Computed values

With DFT-PBEsol, we obtain for the hafnium tungsten titanium carbide HfWTi₃C₅ (R3m) (-0.5% biaxial strain in the (0001) plane) a V/N of 10 Å^3/atom. Calculations on WMoS₂Se₂ (P3m1) (at 0.5 GPa) with GFN1-xTB (tight binding) yield a calculated minimum direct band gap of 1.343 eV. As measured, WMoS2Se2 (alloy, P63/mmc) has an optical gap of 1.74 eV (nanostructure, UV-Vis absorbance). With r2SCAN+SOC, we obtain for D023 Pd₃In (remark: doubtful) a DOS within ~0.2 eV of EF of 0.269 states/eV per atom. With DFT-PBEsol, we obtain for CaZn3O4 (Amm2) a Debye temperature ΘD from the average sound velocity of 326.6 K. With DFT-PBEsol, we obtain for orthorhombic ruthenium diboride (+1% uniaxial strain along [001]) a DOS within ~0.2 eV of EF of 0.218 states/eV per atom, a strain energy per atom of 1.877 meV per atom and a uniaxial stress σ (positive in tension) of 6.623 GPa. Calculations on RbTe₂Se₆ (R3̄m) (at 1 GPa) with r2SCAN+D3(BJ) yield a DOS within ~0.4 eV of EF of 0.452 states/eV per atom. With LAK, we obtain for the indium gallium nitride InGa₄N₅ (R3m) a calculated minimum direct band gap of 1.459 eV. As measured, In0.20Ga0.80N (alloy, P63mc) has a band gap of 2.4 eV (film, 298 K, n-type, corrected for Fermi energy using interpolated electron mass, resonant Raman scattering). Calculations on Ca4SeTe3 (P-4m2) with HSE06@PBE yield a calculated minimum direct band gap of 3.271 eV. With GFN1-xTB (tight binding), we obtain for Ge₃Si₅ (Pmm2) a V/N of 23 Å^3/atom. Calculations on a 2D sheet of Zn₂PCl with PBE0@PBE (remark: doubtful) yield a CBM depth below vacuum of 3.2 eV. Calculations on Pb₂F₃Cl (R3m) with GW (G₀W₀@PBEsol) yield a calculated minimum direct band gap of 5.756 eV. Calculations on gallium arsenide (GaAs) (P6₃/mmc) (at 4 GPa) with PBE+D3(BJ) yield a calculated energy gap of 0.0 eV. As measured, GaAs (cubic, F-43m) at ambient pressure has a band gap of 1.42 eV (direct).